## Y4ZrSc3P4 in C2/m, no. 12
MACE-MPA-0 (machine-learned potential) results
E_form: -1.09 eV/atom

## Ga3AlBAs5 in R3m, no. 160
HISS+SOC results
electron effective mass: 0.15 m_0

## Pd2CuSn2 in P-3m1, on the lattice of Pd2AgSn2
LDA results
theoretical band gap: 0.00 eV

## AgPb2Br5 in C2/c, no. 15
r²SCAN results
lowest zone-center optical phonon frequency (negative if imaginary): 18.61 cm^-1
ε_∞ (isotropic average): 5.454
n_avg (long-wavelength limit, mean over directions): 2.335

## In2AsBi in I-42d, no. 122
PET-MAD-S 1.6+D3(BJ) (machine-learned potential) results
G_VRH: 21.43 GPa
Hill Young's modulus E_H: 55.81 GPa
elastic modulus C11: 64.67 GPa
elastic modulus C12: 37.85 GPa
elastic modulus C13: 38.12 GPa
elastic modulus C33: 66.01 GPa

## rock-salt NaCl in Fm-3m, no. 225
LDA results
compression modulus: 32 GPa
observed: bulk modulus 23.8 GPa (halite, static compression)

## wurtz-stannite Ag2CdSiS4
mTASK results
theoretical direct band gap: 2.732 eV
observed: band gap 2.56 eV (powder, diffuse reflectance)

## CsH in P63/mmc, no. 194
PBEsol results
ε_s: 7.8

## h-MgO, 4 GPa
HSE06 results
theoretical direct band gap: 5.226 eV
observed: MgO (Fm-3m) at ambient pressure: band gap 7.8 eV

## ScAlPAs in R3m, no. 160, biaxial ε_∥ = +1%, (11-20) plane
AM05 results
theoretical band gap: 0.85 eV

## In3GaN3Sb in Pmm2, no. 25
r²SCAN results
density of states N(E) averaged over approximately E_F ± 0.2 eV: 0.130 states/eV per atom

## BaInPdCd in R3m, no. 160
r²SCAN results
E_form: -0.53 eV/atom